Computed values

We ran r2SCAN+D3(BJ) on fluorite CdF2 (Fm-3m) and found that its mean atomic volume is 13 Å3/atom. Experiment gives it a volume of 13.03 Å³/atom (diffraction).
When calcium oxide (CaO) is calculated with r2SCAN+D3(BJ), the mean atomic volume is 14 Å3/atom. Experiment gives it a volume of 13.97 Å³/atom (293 K, diffraction).
We ran Tersoff (force field) on Ge2Si (P3m1, #156) (ε_biax = -0.75% in the (0001) plane) and found that its mean atomic volume is 21 Å3/atom.
We ran rVV10 on Tl3TeCl (C2/m, #12) and found that its mean atomic volume is 36 Å3/atom.
We ran GGA-PBEsol on RhNiSb (P4/nmm, #129) and found that its mean atomic volume is 15 Å3/atom.
When Bi2S2Se (Immm, #71) is calculated with PET-OMat-S+D3(BJ) (machine-learned potential), the mean atomic volume is 29 Å3/atom.
When Pt5Al (P4/mmm, #123) is calculated with PET-OMAD-S (machine-learned potential), the mean atomic volume is 15 Å3/atom.
When Pt2AgAu5 (I4/mmm, #139) is calculated with EAM (force field), the mean atomic volume is 16 Å3/atom.
We ran r2SCAN meta-GGA on La3Te2O (C2/m, #12) and found that its mean atomic volume is 28 Å3/atom.
We ran TM on Ca2HgNAs (P4/mmm, #123) and found that its mean atomic volume is 20 Å3/atom.
We ran r2SCAN-L on WMoPt4 (P4/mmm) and found that its mean atomic volume is 16 Å3/atom.
When GaAlNAs (P3m1, #156) (pressurized to 6 GPa) is calculated with HSE06 hybrid DFT, the mean atomic volume is 16 Å3/atom.
We ran MACE-MPA-0 (machine-learned potential) on Nb3Co (Fm-3m, #225) and found that its mean atomic volume is 16 Å3/atom.
We ran GGA-PBEsol on Ta5Cr (C2/m, #12) (+2% strain applied along the [001] axis) and found that its mean atomic volume is 17 Å3/atom.
We ran DFT-LDA on ZnPbBr4 (P2/m) and found that its mean atomic volume is 27 Å3/atom.
We ran rVV10 on titanium triselenide (TiSe3) (P21/m, #11) and found that its mean atomic volume is 22 Å3/atom.
When InGa3P3As (R3m, #160) (ε_biax = -1.5% in the (0001) plane) is calculated with CHGNet 0.3.0+D3(BJ) (machine-learned potential), the mean atomic volume is 22 Å3/atom.
We ran PET-MAD-S 1.6 (machine-learned potential) on CaCd2ZnTe4 (I-4) and found that its mean atomic volume is 35 Å3/atom.
We ran TM on V5Fe (P4/mmm, #123) and found that its mean atomic volume is 13 Å3/atom.
When RhPdO2 delafossite (-3% strain applied along the [11-20] axis) is calculated with HSE06 hybrid DFT, the mean atomic volume is 12 Å3/atom.
When PbBiVO5 (P-1) (-1.5% uniaxial strain along [001]) is calculated with GGA-PBEsol, the mean atomic volume is 16 Å3/atom.
When CoNiGeSi3 (R3m, #160) (-0.8% strain applied along the [0001] axis) is calculated with vdW-DF2, the mean atomic volume is 15 Å3/atom.
When YZrAs (I4/mmm) is calculated with r2SCAN meta-GGA, the mean atomic volume is 22 Å3/atom.
When In4AlP4Sb (Imm2, #44) is calculated with BLYP, the mean atomic volume is 28 Å3/atom.
When PdSn (P63/mmc, #194) is calculated with rVV10, the mean atomic volume is 21 Å3/atom. Measurements on PdSn (Pnma) find a volume of 18.74 Å³/atom (diffraction).
When GaAlN2 (Pmc21, #26) is calculated with GGA-PBEsol, the mean atomic volume is 11 Å3/atom.
We ran PET-OMAD-S (machine-learned potential) on Cd2Hg2ZnS5 (R3m, #160) (ε_biax = -0.75% in the (0001) plane) and found that its mean atomic volume is 24 Å3/atom.
When SiCO4 (C2221, #20) is calculated with PET-OMAD-S (machine-learned potential), the mean atomic volume is 10 Å3/atom.
We ran r2SCAN meta-GGA on CoAl2 (Fm-3m, #225) and found that its mean atomic volume is 15 Å3/atom.
We ran GGA-PBEsol on SrCaI2Br2 (P-1, #2) and found that its mean atomic volume is 35 Å3/atom.
We ran MACE-MPA-0 (machine-learned potential) on Si2O3 (P21/c) and found that its mean atomic volume is 13 Å3/atom.
We ran rVV10 on SnTiS2Se2 (P3m1) (at 2 GPa) and found that its mean atomic volume is 22 Å3/atom.